ordered Zr0.5Ti0.5Te2 (P2/m), substitutional Sn on the Te site (next to 1 Ti and 2 Zr), 1 in 16 | DFT-r2SCAN (remark: doubtful: it includes the strain energy of another functional's geometry) | substitutional energy: 2.33 eV
SrYCuS3 (strontium yttrium copper sulfide) (Cmcm), neutral Sr antisite on the Y site, 36-atom cell, from the pure elements | PET-MAD-S 1.6+D3(BJ) (machine-learned potential) | E_form: 1.74 eV
La2Sb (lanthanum antimonide) (Pnma) | DFT-r2SCAN | cell volume per atom: 32.4 A^3/atom [experiment: La2Sb (I4/mmm): volume = 32.32 Å³/atom (diffraction)]
Zr2TiPdTe8 (zirconium titanium palladium telluride) (Pm), nanosheet, 1 layer | r2SCAN+rVV10 | mean NN distance: 2.758 angstrom | thickness between the outermost atoms: 3.650 angstrom | a-axis lattice constant: 3.933 angstrom | b lattice parameter: 13.23 angstrom
ordered HgS0.5Te0.5 (Fdd2) | DFT (LDA) | cell volume per atom: 28.9 A^3/atom
intermetallic NiCu5 (P-3m1), (11-20) surface plane, 5.0 Å film | DFT-r2SCAN | calculated band gap: 0.00 eV
In4Al2P3SbAs2 (R3) | DFT-HSE06 (remark: doubtful: it includes the strain energy of another functional's geometry) | In4Al2P3As3–In4Al2P3Sb3 mixing energy (R3 endmembers as reference): 6.951 meV/atom
Ta2CS2, Nb substituting for Ta in a sheet, 1 in 14 | PET-OMAD-S (machine-learned potential) | substitutional energy: 0.07 eV
Mg3ZnHf4N8 (magnesium zinc hafnium nitride) (C2) | SevenNet-0+D3(BJ) (machine-learned potential) | shear modulus (VRH average): 58.92 GPa | Young's modulus E in the Hill approximation: 156.4 GPa | maximum zone-centre vibrational frequency of the computational cell: 719.6 cm^-1 | ZnHfN2–MgHfN2 mixing energy (I-42d endmembers as reference): 1.987 meV/atom | VRH Poisson's ratio: 0.328 | longitudinal sound velocity vl (polycrystalline): 5.649 km/s
CaLa2SnO6 (calcium lanthanum tin oxide) (R-3) | DD-PBE0 | calculated largest eigenvalue gap in the neighborhood of the Fermi level: 6.220 eV | calculated energy separation between the highest filled and lowest empty states: 6.220 eV
intermetallic Cr4Al (I4/m), (110) surface plane, 4.5 Å film | PBEsol+SOC (remark: doubtful) | surface formation energy: 3.78 J m⁻²
intermetallic WRu5 (P-62m) | DFT-PBEsol | elastic constant C33: 692.3 GPa | elastic constant C44: 199.6 GPa | VRH Poisson's ratio: 0.251 | longitudinal sound velocity vl (polycrystalline): 6.658 km/s | aggregate shear-wave velocity VS: 3.840 km/s | θD^el: 530.5 K
WRhPtNi (I-4m2), (100) surface, 7.6 Å film | DFT-r2SCAN | work function φ: 5.06 eV
In5PAs2Sb2 (I-4m2), (100) surface, 4.4 Å film | DFT (LDA) (remark: doubtful: it includes the strain energy of another functional's geometry) | surface formation energy: 0.52 J m⁻²
Nb5C4N (R-3m), substitutional O on the N site, 1 in 4 | r2SCAN+D3(BJ) | electronic DOS in a window of about ±0.4 eV centered on the Fermi energy: 0.363 states/eV per atom
MoIr3 (P63/mmc), Ag substituting for Ir, 1 in 18 | DFT-r2SCAN | substitutional energy: 2.22 eV
intermetallic ScNi4Zn (F-43m), neutral vacant Ni site, 24-atom cell | DFT-r2SCAN | mean radial displacement of the defect's first coordination shell (positive outward): -0.033 angstrom | max. displacement of host atoms: 0.046 angstrom
NaAlSn2O6 (sodium aluminum tin oxide) (R3) | SevenNet-0 (machine-learned potential) | formation energy from the elements: -1.99 eV atom⁻¹
Ba2MgF6 (barium magnesium fluoride) (I4/mmm), (100) surface plane, 6.0 Å film | WC (remark: doubtful: it includes the strain energy of another functional's geometry) | surface formation energy: 0.64 J m⁻²
Sr2IrZn (R3m), neutral Ir-on-Zn antisite, 28-atom cell, from the pure elements | DFT (LDA) (remark: doubtful: it includes the strain energy of another functional's geometry) | E_form: 0.59 eV
Ba2CuO3 (barium copper oxide) (Immm), (100) surface plane, 9.4 Å film | DFT (LDA) | work function φ: 2.91 eV
rock salt potassium bromide (Fm-3m), (001) surface plane, 13.1 Å film | WC | conduction band minimum below the vacuum level: 1.57 eV [experiment: KBr (Fm-3m): electron affinity = 0.9 eV (published photoelectric threshold minus luminescence-excitation gap)]
Mg3BN3 (P63/mmc), Ge substituting for B, 16.7% Ge | DFT-HSE06 | calculated largest eigenvalue gap in the neighborhood of the Fermi level: 1.233 eV | calculated energy separation between the highest filled and lowest empty states: 1.233 eV | total spin moment per cell: 1 Bohr magnetons | largest single-site spin moment (m_max): 0.189 Bohr magnetons
CaScSe2, (100) film, about 8 Å thick ({110} on the underlying cubic axes), with Ba for the outermost Ca | TASK | work function φ: 1.24 eV